Ir5MnV4 in P4/mmm | DFT (PBEsol) | volume: 13 Å³/atom
KAgF2 in Pmma | r2SCAN meta-GGA | hole mass (harmonic mean over directions): 2.239 m_e
delafossite AlAgO2 in R-3m, +1.5% strain applied along the [11-20] axis | HSE06+BSE | binding energy of the lowest direct exciton: 0.412 eV | energy of the lowest bright exciton: 3.911 eV | onset of strong absorption (10 per μm): 3.689 eV | reflectance at 589 nm: 17.84 % | refractive index at 589 nm: 2.462
C18H4I4N4S4 in P-1, under 6 GPa | r2SCAN+rVV10 | volume: 13 Å³/atom
IrPd3 in P63/mmc, in the Pd3Co lattice | WC | calculated band gap: 0.0 eV
V2CaO4 in Cmcm | HSE06 hybrid DFT (remark: not the ground state; doubtful) | calculated band gap: 0.3 eV; vs measured: V2CaO4 (calcium ferrite type, Pnma): optical gap = 0.07 eV (polycrystal, onset of interband conductivity, optical conductivity)
AlFeNi2 in Fm-3m | PET-OMat-S (machine-learned potential) | elastic constant C11: 147.6 GPa | elastic constant C12: 170.9 GPa | elastic constant C44: 109.8 GPa
PdNiCo6 in Pm | r2SCAN meta-GGA | calculated band gap: 0.0 eV
Ag3PdLa4 in Pmm2 | r2SCAN+SOC | density of states within about 0.2 eV of the Fermi level: 0.891 states/eV per atom
K2TeF2Cl4 in I4/mmm | WC | mean electron mass: 0.87 m_e
MgSnPb3Te5 in R3m, -2% strain applied along the [11-20] axis | DFT (PBEsol) (remark: doubtful: the gap is so narrow that the bands may be inverted) | mean electron mass: 0.18 m_e
Ag10AuPt in Cm, +1.6% strain applied along the [010] axis | r2SCAN meta-GGA | calculated band gap: 0.0 eV
ordered Mg0.5Hg0.5SnSe2 in Imma, Imma-ordered, unlike-pair fraction 62% | HSE06 hybrid DFT (remark: doubtful: it includes the strain energy of another functional's geometry) | energy relative to the P2/m order: 13.93 meV/atom
Cr7LaO12 in Im-3 | r2SCAN meta-GGA | net moment: 1.1 μB/atom
beta-CuRbC2 | DFT (PBEsol) | energy of formation: 0.4 eV/atom
Hf2TiNi4Ge4 in Immm, +1.6% uniaxial strain along [010] | r2SCAN meta-GGA | density of states within about 0.4 eV of the Fermi level: 0.414 states/eV per atom | energy relative to the unstrained cell: 2.249 meV/atom | uniaxial stress, positive in tension: 3.193 GPa
In3Sc2Hf3 in Immm | r2SCAN meta-GGA | elastic Debye temperature: 281.4 K
SrPb3Po4 in Pm-3m | r2SCAN meta-GGA | mean electron mass: 0.10 m_e
CrLi2RbO4 in I-42m, spin-polarized, FM | DFT (PBEsol) | net moment: 0.1 μB/atom
CuAgTa in P4/nmm, -1.5% strain applied along the [100] axis | optB88-vdW | volume: 16 Å³/atom
TiMo6Cr in Cmmm | SevenNet-0 (machine-learned potential) (remark: without LO-TO splitting) | top optical phonon: 236 cm-1
GaTaHfC in P-3m1 | r2SCAN meta-GGA | reflectance at 589 nm: 46.90 % | refractive index at 589 nm: 3.370 | extinction coefficient at 589 nm: 2.508 | refractive index at 193 nm: 1.987 | extinction coefficient at 193 nm: 2.020
D03-ordered AlFe3 | PET-OMat-S (machine-learned potential) | volume: 12 Å³/atom
WNb2SiGe5 in C2 | r2SCAN meta-GGA | elastic Debye temperature: 494.8 K
CoFeMn2C4 in I-4 | r2SCAN meta-GGA | density of states within about 0.2 eV of the Fermi level: 0.670 states/eV per atom | spin polarisation near the Fermi level: 1.81 % | largest spin moment on one atom: 1.766 μB
NbSi2 in Cmcm | HSE06 hybrid DFT | volume: 15 Å³/atom; vs measured: NbSi2 (P6222): volume = 14.60 Å³/atom (diffraction)
SrMoPO2 in P4/mmm, at 16 GPa | PBEsol+DMFT | largest lasting moment of a d shell in the paramagnet: 0.135 μB | largest instantaneous moment of a d shell: 1.696 μB | mass enhancement of the quasiparticles: 1.119
NiNbSi3 in Cmmm, +1.6% strain applied along the [001] axis | DFT-LDA | density of states within about 0.2 eV of the Fermi level: 0.497 states/eV per atom
K2GeI6 in I4/m | r2SCAN meta-GGA (remark: doubtful: the cell is unstable against strain in DFT) | bulk modulus: 13 GPa
Li2BaSiO4 in I-42m, on the lattice of Li2BaGeO4 | rigid-ion Morse (force field) | elastic constant C44: 23.55 GPa | Poisson's ratio (Hill average): 0.297 | longitudinal speed of sound in a polycrystal: 4.981 km/s | transverse speed of sound in a polycrystal: 2.676 km/s | elastic Debye temperature: 378.1 K
Mo2NbC2 in R-3m | r2SCAN+rVV10 | volume: 12 Å³/atom
AgAuIn2Te4 in I-4 | HSE06 hybrid DFT (remark: doubtful: it includes the strain energy of another functional's geometry) | energy of formation: -0.4 eV/atom